Calculated properties

[DFT-r2SCAN] delafossite copper scandium oxide [R-3m]: largest principal value of the r2SCAN BTE lattice thermal conductivity tensor at 300 K = 29.78 W m-1 K-1
[r2SCAN+rVV10] hafnium diselenide (HfSe2) [P-3m1]: largest principal value of the r2SCAN BTE lattice thermal conductivity tensor at 300 K = 11.35 W m-1 K-1
[r2SCAN+rVV10] chalcopyrite zinc tin arsenide: largest principal value of the r2SCAN BTE lattice thermal conductivity tensor at 300 K = 18.68 W m-1 K-1, increase in lattice thermal conductivity on isotopic purification at 300 K (dispersion-corrected r2SCAN) = 2.7 %
[DFT-r2SCAN] ringwoodite (magnesium orthosilicate), temperature: 300, grain: 50: largest principal value of the r2SCAN BTE lattice thermal conductivity tensor at 300 K = 33.36 W m-1 K-1, isotope-pure κ_ph at T = 300 K, averaged over directions (BTE, r2SCAN) = 34.47 W m-1 K-1, Γ_4ph/Γ_total of heat-carrying phonons at 300 K (r2SCAN, BTE) = 3.4 %, Λ at κ_cum/κ_L = 0.5 (r2SCAN phonon BTE, 300 K) = 61.0 nm, aa component of the lattice thermal conductivity tensor at 300 K (BTE with r2SCAN force constants) = 33.36 W m-1 K-1, phonon thermal conductivity along b at 300 K from r²SCAN Boltzmann transport calculations = 33.36 W m-1 K-1; vs experiment: Mg2SiO4 (forsterite, Pnma): thermal conductivity 3.3 W/(m K) (ceramic)
[DFT-r2SCAN] Ca5CdO6 [C2/m], temperature: 300: largest principal value of the r2SCAN BTE lattice thermal conductivity tensor at 300 K = 9.32 W m-1 K-1, isotope-pure κ_ph at T = 300 K, averaged over directions (BTE, r2SCAN) = 8.17 W m-1 K-1, Γ_4ph/Γ_total of heat-carrying phonons at 300 K (r2SCAN, BTE) = 10.2 %, Λ at κ_cum/κ_L = 0.5 (r2SCAN phonon BTE, 300 K) = 44.4 nm, aa component of the lattice thermal conductivity tensor at 300 K (BTE with r2SCAN force constants) = 8.98 W m-1 K-1, phonon thermal conductivity along b at 300 K from r²SCAN Boltzmann transport calculations = 7.06 W m-1 K-1
[DFT-r2SCAN] ordered PbZr0.25Ti0.75O3 [I4mm]: largest principal value of the r2SCAN BTE lattice thermal conductivity tensor at 300 K = 2.37 W m-1 K-1
[r2SCAN+rVV10] zirconium triselenide (ZrSe3) [P21/m], temperature: 300: largest principal value of the r2SCAN BTE lattice thermal conductivity tensor at 300 K = 7.88 W m-1 K-1, isotope-pure κ_ph at T = 300 K, averaged over directions (BTE, r2SCAN) = 4.52 W m-1 K-1, Γ_4ph/Γ_total of heat-carrying phonons at 300 K (r2SCAN, BTE) = 13.0 %, Λ at κ_cum/κ_L = 0.5 (r2SCAN phonon BTE, 300 K) = 34.1 nm, aa component of the lattice thermal conductivity tensor at 300 K (BTE with r2SCAN force constants) = 4.51 W m-1 K-1, phonon thermal conductivity along b at 300 K from r²SCAN Boltzmann transport calculations = 7.88 W m-1 K-1; vs experiment: thermal conductivity 5.4 W/(m K) (polycrystal, 82% dense, 300 K, PPMS)
[r2SCAN+rVV10] ordered Mg0.5Cd0.5SnAs2 [I-4]: largest principal value of the r2SCAN BTE lattice thermal conductivity tensor at 300 K = 7.99 W m-1 K-1